[HSE06] CsReBr2Cl2 (C2/c): theoretical band gap = 3.12 eV
[r2SCAN+rVV10] MgIn2Se4 (R-3m): magnetic moment = 0.00 Bohr magnetons per atom
[HSE06] NaSmO2 (C2/c): ΔEf = -2.77 eV/atom
[PBE] RaThCl6 (Fdd2): ΔEf = -2.33 eV/atom
[PBE] Sr2Cu3O4Br2 (I4/mmm): ΔEf = -1.43 eV/atom
[r2SCAN] Ni2Fe(CN)6 (P-31m): ΔEf = 0.26 eV/atom
[r2SCAN] ScIn3 (I4/mmm): bulk elastic modulus = 66 GPa
[r2SCAN] Ba3Lu2O5S (P4/mmm): magnetic moment = 0.00 Bohr magnetons per atom
[r2SCAN] VMnSi4 (P4/mmm): cell volume per atom = 12.0 Å³ per atom
[PBE] LaRhIn5 (P4/mmm): ΔEf = -0.47 eV/atom
[r2SCAN] ErTh3As4 (Pm-3m): ΔEf = -1.64 eV/atom
[r2SCAN+rVV10] Ag2HgO2 (C2/m): cell volume per atom = 17.1 Å³ per atom [measured: Ag2HgO2 (P43212): volume = 16.05 Å³/atom (diffraction)]
[r2SCAN+rVV10] Ba2CuPdO4 (P21/m): ΔEf = -1.85 eV/atom
[r2SCAN] Pb2SnF6 (Cm): cell volume per atom = 17.5 Å³ per atom
[r2SCAN] LaNi2GaGe (I4mm): magnetic moment = 0.00 Bohr magnetons per atom
[PBE] Pt2Si (I4/mmm): density = 14.66 g/cm³, E_compound − E_competing phases = -129 meV atom⁻¹, cohesive energy per atom = 5.93 eV/atom, density of states at the Fermi level = 0.25 per eV per atom [measured: density = 15.196 g/cm³ (α, ZrH2 type, at 34 at.% Si, X-ray density)]